First-principles data

| formula | symmetry | case | measured | theory | computed E_gap [eV] |
|---|---|---|---|---|---|
| CaCl2 | Fm-3m | (111) surface, 7.6 Å thick film | bulk CaCl2 (Pnnm): band gap = 10.5 eV (single crystal, XPS and quantum yield) | HSE06@PBE | 6.58 |
| ordered MgSe0.25Te0.75 | Cm | - | - | PBE | 2.00 |
| AlCaSi | - | (11-20) film, slab thickness of about 10 Å, indexed in the ordered cell, Ca atoms nearest the surface replaced with Sr | - | PBE+D4 | 0.00 |
| Hg2PBr | R3m | (11-20) surface, 8.7 Å thick film | - | PBE+D3 | 1.32 |
| K2ClBr | R-3m | - | - | HSE06 | 6.14 |
| Sn4S5Se3 | Pm | - | SnS1.25Se0.75 (alloy, P-3m1): optical gap = 1.71 eV (300 K, piezoreflectance) | LDA | 0.65 |
| WS2 | P63/mmc | sheet, 5 layers | WS2 (P63/mmc): optical gap = 2.01 eV (nanostructure, 1 layer, photoluminescence) | HSE03 | 1.39 |
| ordered AlAs0.5P0.5 | P-4m2 | - | - | GW (G0W0 from PBE) | 1.83 |